Computed values

Within r2SCAN, Rb2CdSe2O6 (R-3m) (remark: doubtful) is found to have a directionally averaged hole effective mass (harmonic mean) of 7.805 m₀.

RuNi (P4/mmm) (+1.5% strain applied along the [100] axis) was studied in PBEsol (remark: without LO-TO splitting), where its highest-frequency Γ mode without LO–TO splitting equals 243 1/cm.

Within MACE-MPA-0 (machine-learned potential), CoPtCu4 (R-3m) is found to have a volume per atom of 15.5 Å³ per atom.

Pd2CoNiO4 (P2/m) was studied in r2SCAN, where its magnetic moment equals 0.15 μ_B/atom.

HfZrN2 (P4/mmm) was studied in PBE, where its volume per atom equals 11.9 Å³ per atom.

Within LDA, WAl5 (P6322) is found to have a theoretical band gap Eg of 0.00 eV.

Sr3ZrOsO7 (I4mm) was studied in HSE06 (remark: doubtful), where its maximum atom-resolved spin moment equals 0.461 μB.

Within PBEsol, InAl4BN6 (P3m1) is found to have a me* of 0.53 m₀.

Experimentally, Co (Fm-3m) has a volume of 11.17 Å³/atom (diffraction). β-Co was studied in vdW-DF2, where its volume per atom equals 11.7 Å³ per atom.

ScTl3C3 (P63/mmc) was studied in PBE, where its bulk elastic modulus equals 73 GPa.

Within PBEsol, NiZnIn2 (P-3m1) is found to have a bulk elastic modulus of 77 GPa.

Within r2SCAN, YBiAl2O6 (R32) is found to have a volume per atom of 10.4 Å³ per atom.

Within PBE, Ru4Ir (Cm) (+1.5% uniaxial strain along [010]) is found to have a theoretical band gap Eg of 0.00 eV.

An ultrathin sheet of BaPbSn2F8 (biaxial strain ε∥ = -1.5%) was studied in HSE06, where its electron affinity χ equals 1.38 eV.

Within SCAN, CaPd2Ge2 (I4/mmm) (under biaxial strain of -1.5% in the (001) plane) is found to have a DOS within ~0.2 eV of EF of 0.505 states/eV per atom.

Within PET-OMat-S (machine-learned potential), PtCu2Al (R-3m) is found to have a Voigt–Reuss–Hill shear modulus of 40.20 GPa, a Young's modulus (Voigt–Reuss–Hill average) of 111.4 GPa, a C11 of 251.6 GPa, a C12 of 129.3 GPa, a C13 of 103.9 GPa and a C33 of 279.9 GPa.

Within rev-vdW-DF2, TiSnNbSe6 (Cm) (remark: doubtful: it includes the strain energy of another functional's geometry) is found to have a formation energy from the elements of -0.71 eV per atom.

Within r2SCAN, TaNb3P4 (Cc) (Cc order with 38% unlike pairs) is found to have an E − E(C2 ordering) of 0.016 meV per atom.

As measured, WMoS2Se2 (alloy, P63/mmc) has an optical gap of 1.74 eV (nanostructure, UV-Vis absorbance). Within PBEsol, WMoS2Se2 (P-3m1) (+1% strain along [1-100], no Poisson relaxation) is found to have a theoretical band gap Eg of 0.47 eV.

Within MACE-MPA-0 (machine-learned potential), PtTa4C4Sn (P3m1) (remark: without LO-TO splitting) is found to have a highest-frequency Γ mode without LO–TO splitting of 490 1/cm.

Within PBE+U, Cd4V2O7 (Cmce) is found to have a formation energy from the elements of -1.67 eV per atom.

Within vdW-DF2, Mg2ScTa (Pmm2) (under biaxial strain of -2% in the (001) plane) is found to have a DOS within ~0.2 eV of EF of 0.988 states/eV per atom.

In5Ga3Se5S3 (Pm) (+3% (001) biaxial strain, out-of-plane dimension fixed) was studied in r2SCAN+D3(BJ), where its me* equals 0.14 m₀.

As measured, unstrained BaZrO3 (cubic perovskite, Pm-3m) has a highest zone-centre phonon of 516 cm⁻¹ (single crystal, infrared reflectivity with Kramers-Kronig analysis). Within LDA, cubic perovskite BaZrO3 (under biaxial strain of -1.5% in the (001) plane) (remark: without LO-TO splitting) is found to have a highest-frequency Γ mode without LO–TO splitting of 577 1/cm.